First-principles data

At the PET-OMAD-S+D3(BJ) (machine-learned potential) level, WMoS₂Se₂ in P3m1, #156 (-1% uniaxial strain along [11-20]) shows a volume of 17 Å³/atom. At the GGA-PBEsol level, Ag₂PdH₄ in I4/mmm, #139 (remark: without LO-TO splitting) shows a top zone-centre optical mode of 1657 cm^-1. According to r2SCAN+D3(BJ), NbMoSe₃Te in P3m1, #156 has an electronic density of states near the Fermi level (within about 0.2 eV) of 0.526 states/eV per atom. According to DFT-LDA, ZnSnO₃ in C2/m, #12 (+3% uniaxial strain along [001], other dimensions held) has a stress along the uniaxial loading direction (positive for tension) of 5.326 GPa. At the PET-OMAD-S (machine-learned potential) level, Ge₃Si₃N₈ in Cc, #9 (-1.5% biaxial strain in the (100) plane) shows an E_strain of 6.117 meV/atom and an avg. in-plane stress (+ = tension) of -5.791 GPa. According to PET-OMat-S (machine-learned potential), Pd₂CuSn in P3m1, #156 has an E_form of 0.0 eV per atom. At the vdW-DF-cx level, a two-dimensional crystal of VPt₂S₆ (on the lattice of VPt2Se6) shows an electronic density of states near the Fermi level (within about 0.2 eV) of 0.438 states/eV per atom, a spin polarization P close to the Fermi level of 99.51 % and a largest single-site spin moment (m_max) of 1.179 μB. At the GGA-PBE level, D022 VNi3 in I4/mmm shows an electronic density of states near the Fermi level (within about 0.2 eV) of 0.662 states/eV per atom and a Fermi velocity averaged over the Fermi surface of 2.740 10⁵ m/s. According to HSE06 hybrid DFT, a two-dimensional crystal of PtS₂ (+1% biaxial strain in its plane) has a calculated minimum direct band gap of 2.695 eV. According to GGA-PBE, TaTi₃Si₄ in Pmmm, #47 (+1% biaxial strain in the (100) plane, other dimensions held) has an electronic density of states near the Fermi level (within about 0.2 eV) of 0.629 states/eV per atom, an E_strain of 2.603 meV/atom and an avg. in-plane stress (+ = tension) of 2.984 GPa. At the r2SCAN meta-GGA level, LaBiAl₂O₆ in I-42m, #121 (+1.2% biaxial strain in the (001) plane) shows a volume of 11 Å³/atom. According to LAK, Sn₂SeTe₃ in P3m1, #156 (on the lattice of Mo2SeTe3) has an electronic density of states near the Fermi level (within about 0.2 eV) of 0.556 states/eV per atom. According to GGA-PBE, TiNbAl₆ in Cmmm, #65 (-1% uniaxial strain along [100]) has a calculated band gap of 0.0 eV. According to GGA-PBEsol, a two-dimensional crystal of Pb₃GeSSe₇ (remark: doubtful) has an E_vac − EF of 5.8 eV. At the non-SCC DFTB (tight binding) level, alpha-quartz SiO2 in P3221 shows a volume of 12 Å³/atom. In the lab, SiO2 (P3221) shows a volume of 12.56 Å³/atom (diffraction). At the PET-MAD-S 1.6 (machine-learned potential) level, Li₂BiSbO₆ in P4/m, #83 (at 12 GPa) shows a volume of 11 Å³/atom.